First-principles data

- La5Sb3 (#193): RPBE (remark: doubtful: it includes the strain energy of another functional's geometry) heat of formation -1.00 eV atom⁻¹ [measured: formation enthalpy = -853.7 kJ/mol (300 K, direct-reaction isoperibol calorimetry)]
- Na2Li2Ta3NbO12 (#146): DFT (PBEsol) heat of formation -2.71 eV atom⁻¹
- MgCdSn2O4 (Pm): DFT-LDA heat of formation -1.68 eV atom⁻¹
- Zr2CS2 (#139): PBE+D3(BJ) heat of formation -0.92 eV atom⁻¹
- HfZrMoN3 (#156): DFT (PBE) heat of formation -1.21 eV atom⁻¹
- V6AlSiC4 (#187): r2SCAN meta-GGA (remark: doubtful: it includes the strain energy of another functional's geometry) heat of formation -0.61 eV atom⁻¹
- AgNiPBr (#160): r2SCAN meta-GGA (remark: doubtful: it includes the strain energy of another functional's geometry) heat of formation -0.13 eV atom⁻¹
- Pb2ZrNbO6 (#25): SevenNet-0 (machine-learned potential) heat of formation -2.19 eV atom⁻¹
- ordered Sc0.75In0.25N (#65): r2SCAN meta-GGA (remark: doubtful: it includes the strain energy of another functional's geometry) heat of formation -1.62 eV atom⁻¹
- ZrVCSi (#160): MACE-MPA-0 (machine-learned potential) heat of formation -0.47 eV atom⁻¹
- Pb3SiGe4 (#215): PET-MAD-S 1.6 (machine-learned potential) heat of formation 0.22 eV atom⁻¹
- In6PSb5 (#115): DFT (PBEsol) (remark: doubtful: it includes the strain energy of another functional's geometry) heat of formation -0.07 eV atom⁻¹